DFT results

WMoSe₄, two-dimensional crystal
functional: GGA-PBE
conduction band minimum below the vacuum level: 3.8 eV

HfNbC₂ (#166)
functional: r²SCAN
density of states within about 0.4 eV of the Fermi energy: 0.295 states/eV per atom

HfZrC₂ (#166)
functional: LDA
density of states within about 0.2 eV of the Fermi energy: 0.151 states/eV per atom
mean Fermi velocity ⟨vF⟩: 5.863 10⁵ m/s

Janus SnSSe (#156), +2.4% equibiaxial strain in (0001)
functional: GW (G₀W₀@PBE)
calculated lowest direct bandgap: 1.234 eV

BeCd₃S₂Se₂ (#156)
functional: r²SCAN
electron effective mass: 0.17 m_e

Ga₂AlPAs₂ (#156), -1.5% equibiaxial strain in (11-20)
functional: LDA
electron effective mass: 0.36 m_e

Zr₂WSiO₈ (#160)
functional: WC
remark: doubtful: the average over energy may be far from the value at the Fermi level itself, and can even change the other way
density of states within about 0.4 eV of the Fermi energy: 0.326 states/eV per atom

AgInSn (#8)
functional: PET-OMat-S (machine-learned potential)
lowest zone-centre optic mode frequency (negative when imaginary): 34.27 1/cm

CdPbO₂ (#99), under 3 GPa
functional: GGA-PBEsol
length of lattice vector a: 4.199 angstrom
cell parameter along the c axis: 3.643 angstrom
density: 9.090 g cm⁻³
average nearest-neighbor distance: 2.241 angstrom

Zr2FePd3 (R-3m)
functional: PET-OMat-S (machine-learned potential)
remark: without LO-TO splitting
maximum zone-center phonon frequency (no LO-TO splitting): 309 1/cm

Re2S3Te (P3m1)
functional: PBE+D3(BJ)
formation enthalpy: -0.3 eV/atom

Sn2Ge2Se3Te (P4/mmm), at 0.5 GPa
functional: GGA-PBEsol
volume per atom: 25 A^3/atom

ZrSe₂ (#137)
functional: GGA-PBE
calculated lowest direct bandgap: 0.558 eV
expt.: ZrSe2 (P-3m1): smallest direct gap = 1.61 eV

NiBr₃ (#148)
functional: GGA-PBE
maximum spin magnetic moment on a single atom: 0.715 Bohr magnetons

ZrTi₂ (#191), +1.5% equibiaxial strain in (0001)
functional: GGA-PBEsol
density of states within about 0.2 eV of the Fermi energy: 1.103 states/eV per atom
mean Fermi velocity ⟨vF⟩: 2.328 10⁵ m/s
E(ε) − E(0): 4.340 meV per atom
half-trace of the in-plane stress tensor (compression negative): 3.268 GPa

InGaPAs (#156)
functional: optB88-vdW
volume per atom: 26 A^3/atom

InGaSTe (#31), [100] axis strained uniaxially by +1.5%
functional: HSE06@PBE
remark: doubtful
calculated energy band gap: 1.2 eV

NbRu₂Al (#123), [100] axis strained uniaxially by +1.2%
functional: MACE-MPA-0 (machine-learned potential)
volume per atom: 15 A^3/atom
expt.: unstrained NbRu2Al (Fm-3m): volume = 14.43 Å³/atom (diffraction)

wurtzite AlSb (#186), +2.4% biaxial strain in (11-20), no Poisson relaxation
functional: GGA-PBEsol
calculated lowest direct bandgap: 0.861 eV
expt.: unstrained AlSb (sphalerite, F-43m): smallest direct gap = 2.38 eV

NbWCo₄ (#216), [001] axis strained uniaxially by -1.5%
functional: GGA-PBEsol
remark: doubtful
total magnetic moment per atom: 0.0 Bohr magnetons per atom

Mo₄SSeTe₆ (#6)
functional: HSEsol
calculated energy band gap: 1.0 eV

CsTiBr₃ (#194), +3% biaxial strain in (0001), no Poisson relaxation
functional: PW91
remark: doubtful: the k-mesh, or the interpolation on it, may be too coarse
total magnetic moment per atom: 0.3 Bohr magnetons per atom

Ge₂TeSe (#26), [100] axis strained uniaxially by -1.2%
functional: rev-vdW-DF2
remark: doubtful
E(ε) − E(0): 0.512 meV per atom

SnC (#160)
functional: LDA
remark: doubtful: it includes the strain energy of another functional's geometry
formation enthalpy: 1.3 eV/atom

B1 LiF, [001] axis strained uniaxially by +1.6%
functional: PET-OMat-S (machine-learned potential)
E(ε) − E(0): 0.505 meV per atom
σ (uniaxial, tension positive): 1.203 GPa

rock-salt ScN (Fm-3m)
functional: HSE
remark: doubtful: the step to a band edge, which was taken from another method's bands, may not hold here
calculated energy band gap: 0.9 eV
expt.: band gap = 0.9 eV

Zr4S4Te3Se, sheet
functional: LDA
average nearest-neighbor distance: 2.611 angstrom
thickness t measured between outermost atomic centres: 3.245 angstrom
length of lattice vector a: 7.398 angstrom
mean first-shell distance at the Zr site: 2.636 angstrom

HfTiVN₃ (#156)
functional: WC
remark: doubtful
formation enthalpy: -1.9 eV/atom

MgZnO₂ (#12), under 10 GPa
functional: GGA-PBE
calculated lowest direct bandgap: 2.775 eV
expt.: MgZnO2 (alloy, P63mc): band gap = 4.5 eV (film)

gamma-WO₃
functional: GGA-PBE
reciprocal of the direction-averaged inverse hole effective mass: 1.822 m_e

ScGe₂SbTe₅ (#156)
functional: rev-vdW-DF2
reciprocal of the direction-averaged inverse hole effective mass: 0.128 m_e

half-Heusler MnPtSn, under 12 GPa
functional: GGA-PBE
density of states within about 0.2 eV of the Fermi energy: 0.568 states/eV per atom
mean Fermi velocity ⟨vF⟩: 5.102 10⁵ m/s
DOS spin polarization near EF: -13.01 %
maximum spin magnetic moment on a single atom: 3.460 Bohr magnetons
expt.: MnPtSn (cubic half-Heusler, F-43m) at ambient pressure: ordered moment = 3.52 μB (for Mn, 2 K, powder neutron diffraction)